First-principles data

Crystal & Space group & Case & Functional & Remark & Result & measured \\
\hline
Sc$_{4}$Pd$_{2}$CuIn & R-3m, No. 166 & neutral Sc$_{Cu}$ defect, relative to the pure elements, supercell of 32 atoms & r²SCAN+SOC & - & formation energy 1.61 eV & - \\
Mo$_{3}$VS$_{6}$Se$_{2}$ & Imm2, No. 44 & Te$_{Se}$ defect, sublattice concentration 1/4 & r²SCAN+D3(BJ) & - & unit-cell parameter a 3.217 Å; length of lattice vector b 24.89 Å; cell length c 5.571 Å; mean distance between the dopant and its 3 nearest neighbours 2.697 Å; ΔV/V (per-atom volumes) 1.825 % & - \\
SrPbGeSe$_{4}$ & Ama2, No. 40 & - & PBEsol & doubtful & harmonic average of the effective mass of holes over crystal directions 0.814 m_0 & - \\
ZnTaVO$_{6}$ & Cm, No. 8 & - & PBEsol & - & ΔH$_{f}$ -2.29 eV/atom & - \\
CrI$_{3}$ & - & sheet & HSE06 & - & ionisation energy 6.45 eV & - \\
InAlNSb & P3m1 & neutral N vacancy, 36-atom cell & r²SCAN & - & mean density of states in a window of roughly ±0.4 eV centred on E$_{F}$ 0.211 states/eV per atom & - \\
MgSbSe$_{2}$Br & C2/m, No. 12 & - & PBEsol & - & ΔH$_{f}$ -0.87 eV/atom & - \\
Ti$_{5}$Sn$_{3}$ & P6$_{3}$/mcm, No. 193 & As$_{Sn}$ defect, sublattice concentration 1/12 & LDA & doubtful: it includes the strain energy of another functional's geometry & energy of substitution -1.47 eV & - \\
NiSe$_{2}$ & I4$_{1}$/amd, No. 141 & Pt$_{Ni}$ defect, sublattice concentration 1/8 & HSE06 & - & mean density of states in a window of roughly ±0.4 eV centred on E$_{F}$ 0.193 states/eV per atom & - \\
Hf$_{3}$ZrS$_{7}$Se & P3m1, No. 156 & I$_{S}$ defect (site 1 of 7), sublattice concentration 1/28 & LDA & doubtful: it includes the strain energy of another functional's geometry & energy of substitution 0.37 eV & - \\
Au2Al & Fm-3m & (110) surface, 4.2 Å film & rev-vdW-DF2 & doubtful: it includes the strain energy of another functional's geometry & surface energy 1.00 J/m2 & - \\
wurtzite InAs & P6$_{3}$mc, No. 186 & Ca$_{In}$ defect, sublattice concentration 1/18 & HSE06 & - & calculated largest energy gap near the Fermi level 0.473 eV; calculated E$_{gap}$ (HOMO-LUMO) 0.000 eV & InAs (wurtzite, P63mc): band gap 0.48 eV (nanostructure, 10 K, polarized photocurrent spectroscopy) \\
TiNi$_{3}$ & I4/mmm, No. 139 & - & MACE-MPA-0 (machine-learned potential) & - & bulk modulus 180 GPa & - \\
YZr$_{2}$Ni$_{9}$ & R-3m, No. 166 & - & PBEsol & - & calculated band-gap energy 0.00 eV & - \\
Ni$_{6}$GeTe$_{2}$ & I4mm, No. 107 & (1 0 0)-oriented surface, 7.4 Å thick film & PBEsol & - & surface energy 1.24 J/m2 & - \\
Ni$_{3}$Sn$_{4}$ & R-3m, No. 166 & (0001)-oriented surface, 8.7 Å thick film & r²SCAN & - & surface energy 0.85 J/m2 & - \\